Ac2CoNpO6 in P21/c | r2SCAN meta-GGA | theoretical band gap 1.15 eV
γ-CsPbI3 in Pnma | DD-r2SCANH with spin-orbit coupling | theoretical band gap 1.79 eV
LiMn2O2F3 in Cmcm | r2SCAN+U | theoretical band gap 1.60 eV
BaAc2Si2O8 in R-3m | DFT (PBE) | theoretical band gap 4.34 eV
TiMo in Imma | r2SCAN meta-GGA | theoretical band gap 0.00 eV
Y(OH)2F in P21/m | HSE06 hybrid DFT | theoretical band gap 6.54 eV
Zn2Al3As3Te2 in Imm2 | r2SCANh | theoretical band gap 2.18 eV
IrTeI in P3m1 | HSE06 hybrid DFT | theoretical band gap 1.11 eV
MgMnHF3 in Cc | r2SCAN+U | theoretical band gap 4.04 eV
Y3NF6 in Fd-3m | HSE06 hybrid DFT | theoretical band gap 4.44 eV
TaO2F (tantalum dioxyfluoride) in P21/c | r2SCAN+rVV10 | theoretical band gap 3.74 eV [measured: TaO2F (Pm-3m): optical gap 4.1 eV (powder, diffuse reflectance)]
ZrRuGe in P4/nmm | r2SCAN meta-GGA | theoretical band gap 0.00 eV
RbNaFe2O4 in I-4 | r2SCAN meta-GGA | theoretical band gap 2.31 eV
CsSbB2O6 in Cc | HSE06 hybrid DFT | theoretical band gap 4.79 eV
UB2O6 (uranyl metaborate) in C2/c | HSE06 hybrid DFT | theoretical band gap 4.77 eV
Rb2Ac3AsS4 in P63/mmc | HSE06 hybrid DFT | theoretical band gap 1.78 eV
VMoO5 in Ama2 | HSE06 hybrid DFT | theoretical band gap 2.91 eV [measured: VMoO5 (P4/n): optical gap 0.9 eV (direct allowed extrapolation, lower of two edges, photoacoustic spectroscopy)]
α-lithium amide in I-4 | HSE06 hybrid DFT | theoretical band gap 4.88 eV
BiGeSbO6 in P312 | HSE06 hybrid DFT | theoretical band gap 3.79 eV
TaSbIF7 in P21 | HSE06 hybrid DFT | theoretical band gap 4.42 eV
KSnAs in R3m | HSEsol | theoretical band gap 0.97 eV [measured: KSnAs (P63mc): optical gap 0.65 eV (from a Tauc plot for an indirect gap, at an unstated temperature, by diffuse reflectance)]
Si16Sb8As30Te9 in P-3 | HSE06 hybrid DFT | theoretical band gap 0.65 eV
K2NiF4-type Rb2MgF4 in I4/mmm | r2SCAN0 | theoretical band gap 9.93 eV
Na2S3O10 in C2 | DD-r2SCANH | theoretical band gap 10.88 eV